First-principles data

Compound & Space group & Method & Remark & Formation energy per atom [eV per atom] & experimental value \\
\hline
Fe2 Na1 S4 & P2/m & DFT (PBEsol) & doubtful: it includes the strain energy of another functional's geometry & -0.7 & - \\
ZrIr3B2 & P6/mmm & r2SCAN meta-GGA & doubtful: it includes the strain energy of another functional's geometry & -0.6 & - \\
In4 N5 Y1 & I4/mmm & DFT (PBEsol) & - & -0.2 & - \\
Ca2BiTaO6 & I4/m & DFT (PBEsol) & - & -2.5 & - \\
Cd1 Mn1 Te2 & C2/m & MACE-MPA-0 (machine-learned potential) & - & -0.2 & - \\
Ba2 Mn1 O6 Sc2 & I4/mmm & DFT (PBEsol) & - & -2.6 & - \\
O9 Pb3 Sn1 Ti2 & Cmmm & MACE-MPA-0+D3(BJ) (machine-learned potential) & - & -2.2 & - \\
Ga2 N7 Sc5 & R-3m & DFT (PBE) & - & -1.3 & - \\
Li6 Mg1 O4 & P6_3mc & DFT (PBE) & - & -1.9 & - \\
MgFe2O4 & Fd-3m & PBE+U & - & -2.1 & formation enthalpy = -1428 kJ/mol, or -2.114 eV/atom (α, cubic) \\
Hf2CoNi3Si4 & C222 & DFT (PBE) & - & -0.8 & - \\
Ge1 Hf1 O6 Si1 & P2 & DFT (PBE) & - & -2.6 & - \\
Y6GaAlN8 & P3m1 & MACE-MPA-0 (machine-learned potential) & - & -1.4 & - \\
Bi1 La2 O6 Sc1 & Fm-3m & r2SCAN meta-GGA & - & -2.7 & - \\
Ag3Al & Fm-3m & DFT (PBEsol) & - & -0.1 & - \\
Co1 Ni1 Pt2 & P3m1 & DFT-LDA & doubtful: it includes the strain energy of another functional's geometry & 0.1 & - \\
Ga8 Zr1 & I4/mmm & PET-OMAD-S (machine-learned potential) & - & -0.1 & - \\
Pb3Ti2O7 & I4/mmm & DFT (PBE) & doubtful: it includes the strain energy of another functional's geometry & -2.1 & - \\
AlB2-type MgB2 & P6/mmm & LAK & - & -0.1 & formation enthalpy = -55.66 kJ/mol, or -0.1923 eV/atom (calorimetry) \\
Mo6BC3 & Amm2 & DFT (PBEsol) & - & 0.1 & - \\
B2 ruthenium monoaluminide & Pm-3m & PET-OMat-S (machine-learned potential) & - & -0.6 & formation enthalpy = -124 kJ/mol (give or take 0.017, by direct synthesis calorimetry) \\
Au2 In2 Pd1 Sb1 & P-4m2 & PET-MAD-S 1.6 (machine-learned potential) & - & -0.1 & - \\
calcite-type indium(III) borate & - & MACE-MPA-0 (machine-learned potential) & - & -2.2 & - \\
C3 Ta2 Ti1 & I4/mmm & DFT (PBEsol) & - & -0.8 & - \\